First-principles data

formula & symmetry & case & functional & remark & result & experiment \\
\hline
Cs2IrCl4Br2 (100) & No. 139 & 11.1 Å film & HSE06 & - & net spin moment 0.1 μB per atom & - \\
Mn$_{3}$FeSn$_{2}$F$_{12}$ & C2, #5 & - & r2SCAN & - & calculated energy gap 1.2 eV & - \\
LaSc$_{2}$Ga$_{4}$(100) & Immm, #71 & film thickness 10.2 Å & vdW-DF2 & doubtful: it includes the strain energy of another functional's geometry & surface energy 1.0 J/m^2 & - \\
hexagonal HfB$_{2}$(11-20) & - & film thickness 10.9 Å & r2SCAN+rVV10 & doubtful: it includes the strain energy of another functional's geometry & surface energy 4.1 J/m^2 & - \\
Ni$_{2}$Al$_{9}$ & P2$_{1}$/c, #14 & neutral Al$_\text{Ni}$ center, aluminum-rich, 44 atoms/cell & HSE06 & doubtful: it includes the strain energy of another functional's geometry & E$_{f}$ 1.4 eV & - \\
Na$_{2}$GeO$_{3}$ & Cm, #8 & neutral V$_\text{Na}$ center, 36-atom simulation cell, with respect to the elemental phases & GAM & doubtful: it includes the strain energy of another functional's geometry & E$_{f}$ 4.1 eV & - \\
Mg$_{3}$Zr$_{4}$(0001) & P6$_{3}$/m, #176 & film thickness 7.5 Å & rev-vdW-DF2 & doubtful: it includes the strain energy of another functional's geometry & surface energy 1.4 J/m^2 & - \\
Ir3Rh2 & I4/mmm & - & PBEsol+DMFT & - & highest long-lived on-site d-electron moment in the paramagnetic (PM) phase 0.096 μB; max. d-shell μ$_{inst}$ 1.299 μB & - \\
PbSnSSe & Cm, #8 & - & vdW-DF2 & doubtful: the gap is so narrow that the bands may be inverted & electron effective mass m* 0.16 mₑ & - \\
Ti2VSi6 & C222 & - & PBEsol & - & cell volume per atom 13 Å³ per atom & - \\
PbSnS2 & Pmmn & (010) surface, 8.8 Å film & PBEsol & - & valence band maximum below the vacuum level 4.1 eV & - \\
Nb2Pd & Fmmm & (100) surface, 7.2 Å film & PBEsol & - & electron work function 3.9 eV & - \\
AuCu3-type LaSn$_{3}$ & - & neutral Sn$_\text{i}$ center, tin-rich, 32 atoms/cell & LDA & doubtful: it includes the strain energy of another functional's geometry & E$_{f}$ 1.4 eV & - \\
Heusler MnCo$_{2}$Ge & - & - & LDA & - & near-Fermi-level density of states (DOS, window half-width ≈ 0.4 eV) 0.499 states/eV per atom; spin polarization near E$_{F}$ 25.99 %; largest local spin magnetic moment μ$_{spin}$ 2.915 μB & ordered moment = 3.25 μB (for Mn, XMCD) \\
Pd$_{3}$In & Pm-3m, #221 & Cu$_\text{Pd}$ center, 1-in-24 replacement & HSE06 & - & substitution energy E$_{sub}$ 0.0 eV & - \\
Ca$_{2}$PdAu(110) & Fm-3m, #225 & film thickness 7.5 Å & HSE06 & - & electron work function 3.0 eV & - \\
CuBO2 & I-42d & (110) surface, 6.1 Å film & HSE06 & - & valence band maximum below the vacuum level 6.1 eV & - \\
La$_{2}$RuCo$_{3}$(10-10) & P6$_{3}$/mmc, #194 & film thickness 13.3 Å & PBEsol & - & net spin moment 0.2 μB per atom & - \\
BaZrGeO$_{5}$ & C2/c, #15 & Bi$_\text{Ge}$ center, 1-in-4 replacement & r2SCAN+rVV10 & - & net magnetic moment of the simulation cell (spin only) 1 μB; largest local spin magnetic moment μ$_{spin}$ 0.228 μB & - \\
Ir$_{3}$PtAl$_{4}$ & P4/mmm, #123 & - & PBEsol & - & bulk modulus 232 GPa & - \\
Al$_{3}$BP$_{4}$ & Cm, #8 & - & GFN1-xTB (tight binding) & - & cell volume per atom 19 Å³ per atom & - \\
Sr$_{2}$PbF$_{6}$ & Immm, #71 & - & r2SCAN & - & E$_{f}$ -3.7 eV/atom & - \\
gamma-CuTi-type TiAg(101) & - & film thickness 10.8 Å & HISS & doubtful & near-Fermi-level density of states (DOS, window half-width ≈ 0.2 eV) 0.452 states/eV per atom & - \\
Ag4Zn2Al & Cmmm & In substituting for Al, 1 in 4 & HSE06 & - & substitution energy E$_{sub}$ 0.2 eV & - \\
ordered Pt$_{3}$Al$_{0.5}$In$_{0.5}$ & Fm-3m, #225 & - & SevenNet-0 (machine-learned potential) & - & E$_{f}$ -0.5 eV/atom & - \\
YMoN$_{3}$(110) & Pmc2$_{1}$, #26 & film thickness 12.1 Å & r2SCAN+D3(BJ) & - & calculated energy gap 1.6 eV & - \\
Ta$_{5}$NbC$_{6}$ & P-3m1, #164 & Hf$_\text{Nb}$ center, 1-in-4 replacement & PBEsol & - & substitution energy E$_{sub}$ -0.9 eV & - \\
ZrNbAlC & P-6m2, #187 & neutral V$_\text{C}$ center, 32-atom simulation cell, with respect to the elemental phases & HSE06 & doubtful: it includes the strain energy of another functional's geometry & E$_{f}$ 3.5 eV & - \\
Ni$_{6}$GaAl$_{5}$ & Cmmm, #65 & neutral Ga$_\text{Ni}$ center (next to 6 Al and 2 Ga), 36-atom simulation cell, with respect to the elemental phases & PET-OMat-S (machine-learned potential) & - & E$_{f}$ 1.8 eV & - \\
Mg3Rh2Cu & P4/mmm & - & PET-OMAD-S (machine-learned potential) & without LO-TO splitting & highest-frequency Γ mode without LO–TO splitting 334 1/cm & - \\
Ag$_{3}$AsO$_{4}$ & P-43n, #218 & Al$_\text{Ag}$ center, 8.33% Al-doped & MVS & - & near-Fermi-level density of states (DOS, window half-width ≈ 0.4 eV) 0.051 states/eV per atom & - \\
KBiS$_{2}$ & P-3m1, #164 & - & HSE06 & - & calculated lowest direct band-gap energy E$_{dir}$ 2.434 eV & KBiS2 (alloy, Fm-3m): band gap = 1.23 eV (diffuse reflectance) \\